Computed values

tetragonal Au5CuY8Zn2 (No. 139) was studied in DFT (r2SCAN), where its formation energy equals -0.72 eV per atom.
A Bi atom occupying a vanadium lattice site (Bi_V) in orthorhombic O4TiV (No. 26) (substitution level 1/4) was studied in r2SCAN+rVV10, where its M_tot per cell equals 2 Bohr magnetons and its max. atomic spin moment m_s equals 0.680 Bohr magnetons.
A Bi atom occupying a Te lattice site (BiTe) in monoclinic CdGa2Se2Te2 (No. 5) (substitution level 1/10) was studied in DFT (r2SCAN), where its M_tot per cell equals 1 Bohr magnetons and its max. atomic spin moment m_s equals 0.287 Bohr magnetons.
Within hybrid DFT (HSE06), a neutral Ge vacancy (VGe) (next to 5 Ge, 3 Mo and 2 W) in orthorhombic Ge4MoW (No. 65) (36 atoms per supercell, pure elements as reference) (remark: doubtful: it includes the strain energy of another functional's geometry) is found to have a defect formation enthalpy ΔH_f of 2.20 eV.
Neutral antisite Sc on the Hf sublattice (ScHf) in tetragonal Cu2HfSc3 (No. 123) (24 atoms per supercell, pure elements as reference) was studied in DFT (PBEsol), where its defect formation enthalpy ΔH_f equals 0.06 eV.
Within DFT (PBEsol), a S atom occupying a Cl lattice site (SCl) (site 1 of 2) in tetragonal AuCl3Fr (No. 139) (substitution level 1/24) is found to have a M_tot per cell of 1 Bohr magnetons and a max. atomic spin moment m_s of 0.490 Bohr magnetons.
Within TM, a 2D form of monoclinic PtSSe (No. 6) (2-layer-thick film) is found to have an E_vac − E_CBM of 4.61 eV.
Within MS-B86bl, neutral antisite Se on the Au sublattice (SeAu) (6-fold site) in monoclinic AuOScSe (No. 4) (32-atom host supercell) (remark: doubtful: the cell, or its vacuum, may be too small for this result) is found to have a M_tot per cell of 0.332 Bohr magnetons and a max. atomic spin moment m_s of 0.076 Bohr magnetons.
Within HSE03, the (001) surface of Ca2CdSb2 (Pnma) (8.7 Å film) is found to have an E_vac − E_CBM of 2.54 eV.
Within rVV10, hexagonal Ga4SSe3 (No. 187) is found to have a stiffness matrix element C13 of 12.50 GPa, a stiffness matrix element C33 of 37.93 GPa, a stiffness matrix element C44 of 9.55 GPa and a Poisson's ratio (Voigt–Reuss–Hill average) of 0.259.
P substituting for O in HgO (P3221) (1 in 12) was studied in HSE06+D3(BJ), where its calculated largest spacing between adjacent energy levels near the Fermi level equals 1.150 eV, its calculated energy of the lowest unoccupied state relative to the highest occupied state equals 1.150 eV, its M_tot per cell equals 1 Bohr magnetons and its max. atomic spin moment m_s equals 0.292 Bohr magnetons. In experiments on undoped HgO (Pnma), the band gap is 2.19 eV (powder, photoconductivity).
Within PBEsol+DMFT, monoclinic F4LiMn (No. 14) is found to have a maximum long-time d-shell magnetic moment in the paramagnetic phase of 3.925 Bohr magnetons and a maximum equal-time d-shell moment of 3.975 Bohr magnetons.
Within hybrid DFT (HSE06), a neutral Pt-on-Hf antisite in Mg2HfPt3 (P-3m1) (36-atom cell) is found to have an average DOS within approximately ±0.4 eV of the Fermi level of 0.364 states/eV per atom.
orthorhombic Ag2S4SnTi (No. 31) was studied in PET-OMat-S (machine-learned potential), where its formation energy equals -0.59 eV per atom.
trigonal LiRhSe2 (No. 164) was studied in hybrid DFT (HSE06) (remark: doubtful: it includes the strain energy of another functional's geometry), where its formation energy equals -0.96 eV per atom.
The (110) surface of Sn4BiTe5 (I4/m) (21.1 Å film) was studied in DFT (PBEsol) (remark: doubtful), where its average DOS within approximately ±0.2 eV of the Fermi level equals 0.467 states/eV per atom.
a (11-20)-oriented trigonal Bi2La3Te surface (No. 164) (d_slab = 9.2 Å) was studied in hybrid DFT (HSE06), where its average DOS within approximately ±0.2 eV of the Fermi level equals 0.386 states/eV per atom.
Within DFT (PBEsol), a Cu atom occupying a Ru lattice site (CuRu) in modified-fluorite ruthenium dioxide (substitution level 1/8) is found to have an average DOS within approximately ±0.4 eV of the Fermi level of 0.579 states/eV per atom.
monoclinic BBiS4Sr (No. 12) was studied in TASK, where its calculated direct band gap equals 2.845 eV.
A thin (0001)-oriented layer of cobalt (approximately 15 Å thick) was studied in hybrid DFT (HSE06), where its average DOS within approximately ±0.2 eV of the Fermi level equals 0.242 states/eV per atom, its spin polarisation of the electronic states near the Fermi level equals -14.45 % and its max. atomic spin moment m_s equals 2.139 Bohr magnetons.
Within hybrid DFT (HSE06), a Ca atom occupying a Sn lattice site (CaSn) in Sr2PbO4-type cadmium stannate (substitution level 1/4) (remark: doubtful) is found to have a M_tot per cell of 0.499 Bohr magnetons and a max. atomic spin moment m_s of 0.115 Bohr magnetons.
orthorhombic B4Co3Fe (No. 36) was studied in PET-OMat-S (machine-learned potential), where its formation energy equals -0.36 eV per atom.
MnRuBiP3 (Pm) was studied in DFT (r2SCAN), where its theoretical density equals 7.835 g/cm³, its average nearest-neighbor distance equals 2.301 angstrom, its a equals 5.144 angstrom, its length of lattice vector b equals 3.049 angstrom, its lattice parameter c equals 6.201 angstrom and its interaxial angle β in the conventional cell equals 93.67 deg.
The (100) surface of CuTa2O6 (Imm2) (11.3 Å film) was studied in hybrid DFT (HSE06), where its E_vac − E_CBM equals 5.01 eV.
Within PET-MAD-S 1.6 (machine-learned potential), a S atom occupying a Te lattice site (STe) in tetragonal Hf5Te4 (No. 87) (substitution level 1/12) is found to have a substitution energy E_sub of -0.94 eV.
The (0001) surface of Mg2PdAl (P63/mmc) (8.6 Å film) was studied in vdW-DF-C09, where its vacuum work function equals 2.49 eV.
Within r2SCAN+SOC, a (110)-oriented cubic AgGaLaSc surface (No. 216) (d_slab = 5.1 Å) is found to have an E_surf of 0.89 J/m^2.
Within OFR2, a Ta atom occupying a Ni lattice site (TaNi) (site 1 of 2) in alpha-nickel molybdate (substitution level 1/4) (remark: doubtful: it includes the strain energy of another functional's geometry) is found to have a substitution energy E_sub of -3.21 eV.
a (11-20)-oriented rhombohedral Cd3S2Se3Zn2 surface (No. 160) (d_slab = 4.1 Å) was studied in HSEsol (remark: doubtful: it includes the strain energy of another functional's geometry), where its E_surf equals 0.30 J/m^2.
tetragonal BiYZr (No. 129) was studied in MACE-MPA-0 (machine-learned potential), where its stiffness matrix element C44 equals 37.03 GPa and its Poisson's ratio (Voigt–Reuss–Hill average) equals 0.327.
A 2D form of orthorhombic AuGaTe2 (No. 72) (1 ML) was studied in HSE06+D3(BJ), where its E_vac − E_CBM equals 3.93 eV.
A Nb atom occupying a Zr lattice site (NbZr) in orthorhombic Cs2Se3Zr (No. 63) (substitution level 1/4) was studied in DFT (PBEsol), where its M_tot per cell equals 1 Bohr magnetons and its max. atomic spin moment m_s equals 0.465 Bohr magnetons.